DFT results

When Ge2InSbTe5 (P3m1) (-1.5% [1-100] uniaxial strain) is calculated with rev-vdW-DF2 (remark: doubtful), the density of states within about 0.2 eV of the Fermi level is 0.272 states/eV per atom.
When PtGeO2 (P4mm) is calculated with r2SCAN (remark: doubtful), the hole mass (harmonic mean over directions) is 1.188 m_e.
We ran r2SCAN on BaCaHf2O6 (I4mm) and found that its volume is 14.3 Å³/atom.
When ordered MoS0.5Te1.5 (Imm2) (-1% (010) biaxial strain) is calculated with r²SCAN+rVV10, the lattice constant a is 3.408 Å, the lattice constant b is 28.44 Å, the lattice constant c is 5.878 Å, the density is 7.073 g/cm³, the mean distance to the nearest neighbour is 2.611 Å and the shortest distance from Te to its first shell of neighbours is 2.694 Å.
When ScRh3Co3P4 (Pm) (-3.6% [010] uniaxial strain) is calculated with LDA, the density of states within about 0.4 eV of the Fermi level is 0.596 states/eV per atom.
When WRuC (R3m) is calculated with LDA (remark: doubtful: it includes the strain energy of another functional's geometry), the formation energy is 0.16 eV/atom.
We ran r2SCAN on RbCu2FeF6 (Fm-3m) and found that its largest spin moment on one atom is 4.290 μB.
We ran PBEsol on LaBi2Pb (P4/mmm) and found that its theoretical band gap is 0.00 eV.
When RuFe2Ni (P4/mmm) (at 10 GPa) is calculated with PBE, the change in volume is -6.378 %.
We ran PBEsol on AuCr2GaO4 (C2/m) (-1% (001) biaxial strain) (remark: not the ground state) and found that its density of states within about 0.2 eV of the Fermi level is 0.204 states/eV per atom, its spin polarisation near the Fermi level is 17.78 %, its largest spin moment on one atom is 2.265 μB, its energy relative to the unstrained cell is 2.040 meV/atom and its mean in-plane stress, positive in tension is -3.011 GPa.
We ran PBE on AgCu5I6 (Pm) and found that its lattice constant a is 7.560 Å, its lattice constant b is 4.343 Å, its lattice constant c is 10.72 Å, its density is 5.601 g/cm³, its mean distance to the nearest neighbour is 2.650 Å and its β of the conventional cell is 90.20 °.
We ran PBE+D3(BJ) on Cu2CdSnO4 (P-3m1) (at 5 gigapascals) (remark: doubtful) and found that its spin polarisation near the Fermi level is -58.00 %.
When Sc2InAl2N5 (Immm) is calculated with PET-OMat-S (machine-learned potential), the volume is 10.8 Å³/atom.
We ran SevenNet-l3i5 (machine-learned potential) on hcp Fe and found that its bulk modulus is 126 GPa. Experimentally, Fe (Im-3m) has a bulk modulus of 165 GPa.
We ran LDA on CoNiSn2 (P4/mmm) (remark: doubtful: it includes the strain energy of another functional's geometry) and found that its formation energy is 0.06 eV/atom.
When Cs2NaCoF6 (R-3m) (-0.5% (0001) biaxial strain) is calculated with PBEsol, the volume is 16.7 Å³/atom.
When Mg3S2Se (I-4m2) is calculated with PBEsol, the density is 2.525 g/cm³, the mean distance to the nearest neighbour is 2.472 Å, the lattice constant a is 4.066 Å, the lattice constant c is 17.18 Å and the mean distance from the Mg site to its 4 nearest neighbours is 2.488 Å.
When YTaP2Cl2 (P-6m2) is calculated with r²SCAN+D3(BJ), the formation energy is -0.41 eV/atom.
When Pd3Sn (Pmmn) (+0.8% (100) biaxial strain) is calculated with PET-OMat-S (machine-learned potential), the energy relative to the unstrained cell is 1.429 meV/atom and the mean in-plane stress, positive in tension is 1.691 GPa.
When NbV4Si3 (I4/mcm) is calculated with r2SCAN, the density is 5.819 g/cm³, the mean distance to the nearest neighbour is 2.453 Å, the lattice constant a is 9.497 Å, the lattice constant c is 4.820 Å and the mean distance from the Nb site to its 6 nearest neighbours is 2.557 Å.
We ran rVV10 on CdCl2 (R-3m) (remark: without LO-TO splitting) and found that its highest zone-center phonon frequency is 222 cm-1.
We ran PBE on a freestanding sheet of TaNbMo2Se8 (uniaxial strain ε_yy = +1.5%, y in-plane and ⊥ shortest lattice vector) and found that its density of states within about 0.2 eV of the Fermi level is 0.591 states/eV per atom, its energy relative to the unstrained cell is 2.169 meV/atom and its uniaxial stress, positive in tension is 1.325 N/m.
When wurtzite AlN is calculated with LDA (remark: without LO-TO splitting), the highest zone-center phonon frequency is 731 cm-1. Experimentally, AlN (F-43m) has a highest zone-centre phonon of 646 cm⁻¹ (film, infrared spectroscopic ellipsometry).
When ordered Mg0.5Zn0.5Se (P-4m2) (+0.5% (100) biaxial strain) is calculated with PET-MAD-S 1.6 (machine-learned potential), the volume is 24.6 Å³/atom.